DFT results

Within revPBE, ScZrTaV [Pmm2] (biaxial ε∥ = +1.5%, (001) plane) is found to have a N(E) within ~0.2 eV of EF of 1.118 states/eV per atom and a ⟨vF⟩ of 3.065 10⁵ m/s. Within rSCAN, LiLaVAs2 [Pmmm] (remark: doubtful: it includes the strain energy of another functional's geometry) is found to have a formation energy of -0.87 eV atom⁻¹. Within GGA-PBEsol, ordered Si₀.₅Ge₀.₅ [P3m1] (at 4 gigapascals) is found to have a volumetric change of -4.321 %. Within GGA-PBE, ordered In₀.₅Ga₀.₅Sb [P3m1] (+1.5% [11̄00] uniaxial strain) is found to have a cell volume per atom of 33.5 Å³/atom. Within r²SCAN, YSbSe₄ [Cmc2₁] (at 1.5 gigapascals) is found to have a cell volume per atom of 27.0 Å³/atom. MoSeTe [P6̄m2] ((0001)-plane biaxial strain: -2.25%, cell clamped out of plane) was studied in PBE+D3(BJ), where its ⟨σ∥⟩ (tension positive) equals -4.903 GPa. A two-dimensional crystal of ordered InTe₀.₅Se₀.₅ was studied in r²SCAN+D3(BJ) (remark: doubtful: it includes the strain energy of another functional's geometry), where its formation energy equals -0.49 eV atom⁻¹. SrFe₂ZrO₆ [P4/mmm] (at 4 gigapascals) was studied in MACE-MPA-0 (machine-learned potential), where its cell volume per atom equals 11.4 Å³/atom. Within PET-OMAD-S (machine-learned potential), carborundum [P6̄m2] is found to have a formation energy of 1.03 eV atom⁻¹. When SiC (phase not stated) is measured, the formation enthalpy is -15 kcal/mol, or -0.325 eV/atom (298 K). Fe₅Pt₂Ni₃ [P4/mmm] ((001)-plane biaxial strain: +1%, cell clamped out of plane) was studied in GGA-PBEsol (remark: doubtful), where its E_strain equals 3.449 meV per atom. ZnNiTi₂O₆ [R3] was studied in rigid-ion Morse (force field), where its cell volume per atom equals 10.4 Å³/atom. Rb3Bi2 [C2/c] was studied in GGA-PBEsol, where its average distance from the Rb site to the atoms in its nearest-neighbour shell equals 3.996 angstrom. Within GGA-PBE, Nd₂Fe₁₂P₇ [P6̄] is found to have a formation energy of -0.67 eV atom⁻¹. Within PET-OMat-S (machine-learned potential), NaH₂OCl [Cmcm] (at 1.5 gigapascals) is found to have a cell volume per atom of 13.6 Å³/atom. Within LDA, TlCu₄Se₃ [P4/mmm] (-2% [001] uniaxial strain) is found to have a N(E) within ~0.2 eV of EF of 0.333 states/eV per atom, an E_strain of 1.076 meV per atom and a tension-positive uniaxial stress of -0.751 GPa. Within LDA, ordered GaSe₀.₅S₀.₅ [P6̄m2] (remark: without LO-TO splitting) is found to have a highest optical phonon frequency at Γ of 353 cm^-1. In experiments on GaSe0.5S0.5 (alloy, layered hexagonal, P63/mmc), the highest zone-centre phonon is 340 cm⁻¹ (Raman spectroscopy). KNaO8I2 [R-3m] was studied in GGA-PBEsol (remark: without LO-TO splitting), where its highest optical phonon frequency at Γ equals 843 cm^-1. alpha-chromium sesquioxide (biaxial ε∥ = -2%, (0001) plane) was studied in CHGNet 0.3.0 (machine-learned potential), where its cell volume per atom equals 10.1 Å³/atom. Measurements on unstrained Cr2O3 (R-3c) find a volume of 9.64 Å³/atom (diffraction). Na2CO3 [C2/m] (+3% biaxial strain in the (010) plane, other dimensions held) was studied in GLLB-SC, where its calculated band-gap energy equals 7.88 eV. Within PET-OMat-S (machine-learned potential), FePtNi₆ [P4/mmm] (applied [100]–[001] shear of +3.38%) is found to have an E_strain of 4.979 meV per atom and a shear stress of 4.094 GPa. Within GGA-PBEsol, HfZr₂TiS₈ [Amm2] is found to have a cell volume per atom of 23.0 Å³/atom. Sn₂GeSiO₈ [Cmmm] (+0.75% [010] uniaxial strain) was studied in HSE06@PBE, where its calculated band-gap energy equals 3.23 eV. GeSi₂O₆ [C2] (+2.4% [100] uniaxial strain) was studied in rigid-ion Morse (force field), where its cell volume per atom equals 13.9 Å³/atom. A two-dimensional crystal of molybdenum(IV) selenide was studied in vdW-DF2, where its lowest optical-branch frequency at the BZ center (negative for an imaginary mode) equals 145.4 cm^-1. CuAl₃ [C2/m] was studied in LDA, where its N(E) within ~0.2 eV of EF equals 0.347 states/eV per atom. SnBiBr [P3m1] was studied in r²SCAN (remark: doubtful), where its N(E) within ~0.2 eV of EF equals 0.274 states/eV per atom. wurtzite germanium carbide [P6₃mc] (B4-type starting model) was studied in GGA-PBEsol, where its formation energy equals 0.37 eV atom⁻¹. MnZnOTe [P3m1] was studied in HSE06, where its largest atomic spin magnetic moment equals 4.577 μB. WSTe [P6̄m2] (at 6 gigapascals) was studied in PBE+D3(BJ), where its cell volume per atom equals 18.8 Å³/atom. CuGeO₂ [P4/nmm] was studied in LDA, where its formation energy equals -0.90 eV atom⁻¹. Within GGA-PBE, sodium iron trifluoride [Cmcm] (biaxial ε∥ = +0.5%, (010) plane) is found to have a total magnetic moment per atom of 0.80 μ_B/atom. lead zirconate titanate 50/50 [Pmm2] was studied in r²SCAN+rVV10 (remark: doubtful), where its me* equals 1.10 mₑ.